Task: estimate the optB88-vdW result for SnHfO3 in R-3 (-4.5% biaxial strain in the (0001) plane).
Answer: average volume per atom 16.9 Å3/atom

Task: estimate the PBE result for cubic KCuH3 in Pm-3m, #221.
Answer: average volume per atom 10.4 Å3/atom

Q: What does MACE-MPA-0 (machine-learned potential) give for rhombohedral LaYAl2O6 in R32, #155 (at 8 gigapascals)?
A: The average volume per atom is 10.4 Å3/atom.

Q: What does PET-OMat-S (machine-learned potential) give for tetragonal Re2MoO9 in P4/mmm, #123 (under biaxial strain of +1.5% in the (110) plane)?
A: The average volume per atom is 14.0 Å3/atom.

Task: estimate the PBEsol result for rhombohedral TeSO6 in R-3, #148 (at 3 gigapascals).
Answer: average volume per atom 9.4 Å3/atom

Task: estimate the PBEsol+D3(BJ) result for trigonal ordered Hg0.5Cd0.5Se in P3m1, #156 (at 3 gigapascals).
Answer: average volume per atom 26.5 Å3/atom

Experimentally, unstrained BaZrO3 (Pm-3m) has a volume of 14.73 Å³/atom (diffraction).
Task: estimate the CHGNet 0.3.0+D3(BJ) (machine-learned potential) result for cubic barium zirconium oxide (under biaxial strain of -1.5% in the (001) plane).
Answer: average volume per atom 14.8 Å3/atom

Measurements on BAs (F-43m) find a volume of 13.63 Å³/atom (diffraction).
Q: What does MACE-MPA-0 (machine-learned potential) give for wurtzite BAs in P63mc?
A: The average volume per atom is 14.1 Å3/atom.

Task: estimate the LDA result for TiTaNbMo3 in Cmm2.
Answer: average volume per atom 15.7 Å3/atom

Task: estimate the PET-OMat-S (machine-learned potential) result for tetragonal BeFeNi2 in P4/mmm, #123.
Answer: average volume per atom 10.1 Å3/atom

Task: estimate the PBEsol result for trigonal ordered Mg0.25Cd0.5Zn0.25S in P3m1, #156 (ordering with P3m1 symmetry, 10% of pairs unlike).
Answer: average volume per atom 22.7 Å3/atom

Q: What does PBE give for ZnSiN2 in P-6m2?
A: The average volume per atom is 10.3 Å3/atom.

In experiments on Zr2Co21B6 (Fm-3m), the volume is 10.26 Å³/atom (diffraction).
Task: estimate the PBE result for cubic Zr2Co21B6 in Fm-3m, #225.
Answer: average volume per atom 10.2 Å3/atom

Task: estimate the PBEsol result for tetragonal SnHfGe2 in P-4m2, #115.
Answer: average volume per atom 28.5 Å3/atom

Q: What does SevenNet-l3i5 (machine-learned potential) give for Hf2CO in R-3m?
A: The average volume per atom is 12.5 Å3/atom.

Task: estimate the PBE result for PtRu2Ni in P-6m2.
Answer: average volume per atom 13.7 Å3/atom

Q: What does PBEsol give for MgCuZnO3 in Cm (at 8 GPa)?
A: The average volume per atom is 10.1 Å3/atom.

Task: estimate the PET-OMat-S (machine-learned potential) result for Pb3Ti2SiO9 in P4/mmm.
Answer: average volume per atom 11.9 Å3/atom

Task: estimate the PBE result for Ga5P2As3 in I-4m2 (+1% uniaxial strain along [100]).
Answer: average volume per atom 22.7 Å3/atom

Task: estimate the MACE-MPA-0 (machine-learned potential) result for orthorhombic Mg10AlAs in Amm2, #38 (-2.4% [010] uniaxial strain).
Answer: average volume per atom 21.6 Å3/atom

Task: estimate the rev-vdW-DF2 result for tetragonal PbGeO2 in P4/nmm, #129.
Answer: average volume per atom 17.6 Å3/atom

Task: estimate the PBE result for monoclinic ordered Mg0.25Cd0.25Zn0.5Te in Pm, #6 (under biaxial strain of -2.25% in the (001) plane).
Answer: average volume per atom 31.5 Å3/atom

In experiments on HgS (F-43m), the volume is 25.05 Å³/atom (diffraction).
Q: What does SevenNet-l3i5 (machine-learned potential) give for hexagonal mercury(II) sulfide in P63mc, #186?
A: The average volume per atom is 27.1 Å3/atom.

In the lab, Au3Cd (P4/mmm) at ambient pressure shows a volume of 17.46 Å³/atom (diffraction).
Task: estimate the PBE result for cubic Au3Cd in Pm-3m, #221 (at 12 gigapascals).
Answer: average volume per atom 17.2 Å3/atom

Experimentally, TiO2 (P42/mnm) has a volume of 10.39 Å³/atom (diffraction).
Q: What does PBE give for columbite titanium(IV) oxide?
A: The average volume per atom is 10.5 Å3/atom.

Task: estimate the PBE result for hexagonal Cu2OSe in P-6m2, #187 (at 6 gigapascals).
Answer: average volume per atom 15.1 Å3/atom

In experiments on PtGe2 (Pnnm), the volume is 17.39 Å³/atom (diffraction).
Q: What does MACE-MPA-0 (machine-learned potential) give for orthorhombic platinum digermanide in Cmce, #64?
A: The average volume per atom is 17.9 Å3/atom.

Q: What does PET-OMat-S (machine-learned potential) give for monoclinic CdZn2SeTe2 in Cm, #8 (under biaxial strain of -1.2% in the (010) plane)?
A: The average volume per atom is 29.1 Å3/atom.

Q: What does SevenNet-0 (machine-learned potential) give for cubic PtNiSi in F-43m, #216 (under biaxial strain of -3% in the (110) plane)?
A: The average volume per atom is 13.9 Å3/atom.

Q: What does PET-OMat-S (machine-learned potential) give for Zr3BiN in Cmcm?
A: The average volume per atom is 19.4 Å3/atom.

When unstrained ZnSe (P63mc) is measured, the volume is 22.39 Å³/atom (diffraction).
Q: What does Stillinger-Weber (force field) give for wurtzite zinc monoselenide in P63mc, #186 (-0.5% [0001] uniaxial strain)?
A: The average volume per atom is 22.7 Å3/atom.

Q: What does PBEsol give for Fe3Co4PtPd4 in Pmm2?
A: The average volume per atom is 12.6 Å3/atom.